Calculated properties

monoclinic SnSi$_{2}$Ge$_{3}$ (Cm) was studied in r2SCAN (remark: without LO-TO splitting), where its highest phonon wavenumber at q = 0 (without LO–TO splitting) equals 462 cm^-1.
Within r2SCAN, monoclinic Ag$_{2}$CO$_{3}$ (at 2.5 GPa) (remark: without LO-TO splitting) is found to have a highest phonon wavenumber at q = 0 (without LO–TO splitting) of 1532 cm^-1.
C5Si3 (Cm) was studied in GFN1-xTB (tight binding) (remark: without LO-TO splitting), where its highest phonon wavenumber at q = 0 (without LO–TO splitting) equals 984 cm^-1.
monoclinic SrCa$_{5}$As$_{3}$At$_{3}$ (Cm) (at 6 GPa) was studied in PBEsol (remark: without LO-TO splitting), where its highest phonon wavenumber at q = 0 (without LO–TO splitting) equals 251 cm^-1.
Within PBEsol, rhombohedral Cd$_{3}$Hg$_{2}$Zn$_{2}$Te$_{7}$ (R3m) (remark: without LO-TO splitting) is found to have a highest phonon wavenumber at q = 0 (without LO–TO splitting) of 184 cm^-1.
Within PET-OMAD-S (machine-learned potential), orthorhombic Pt$_{2}$AgZn (Pmmm) (remark: without LO-TO splitting) is found to have a highest phonon wavenumber at q = 0 (without LO–TO splitting) of 201 cm^-1.
monoclinic ordered Sn$_{0.1}$Si$_{0.3}$Ge$_{0.6}$ (Cm) (at 2 GPa) was studied in GFN1-xTB (tight binding) (remark: without LO-TO splitting), where its highest phonon wavenumber at q = 0 (without LO–TO splitting) equals 365 cm^-1.
Within r2SCAN, TaNO (C2/m) (remark: without LO-TO splitting) is found to have a highest phonon wavenumber at q = 0 (without LO–TO splitting) of 966 cm^-1. When TaNO (P21/c) is measured, the highest zone-centre phonon is 835 cm⁻¹ (powder, Raman at ambient conditions).
rhombohedral Sr$_{2}$CdCu (R3m) was studied in PBEsol (remark: without LO-TO splitting), where its highest phonon wavenumber at q = 0 (without LO–TO splitting) equals 166 cm^-1.
MnAu4 (I4/m) was studied in PBEsol (remark: without LO-TO splitting), where its highest phonon wavenumber at q = 0 (without LO–TO splitting) equals 170 cm^-1.
Within HSE06, rhombohedral Cr$_{3}$N$_{2}$ (R-3m) (remark: without LO-TO splitting) is found to have a highest phonon wavenumber at q = 0 (without LO–TO splitting) of 671 cm^-1.
Within SevenNet-l3i5 (machine-learned potential), monoclinic V$_{2}$Al$_{3}$ (C2/m) (remark: doubtful: it relaxed to a cell whose proportions differ from the given one's by over 8%; without LO-TO splitting) is found to have a highest phonon wavenumber at q = 0 (without LO–TO splitting) of 351 cm^-1.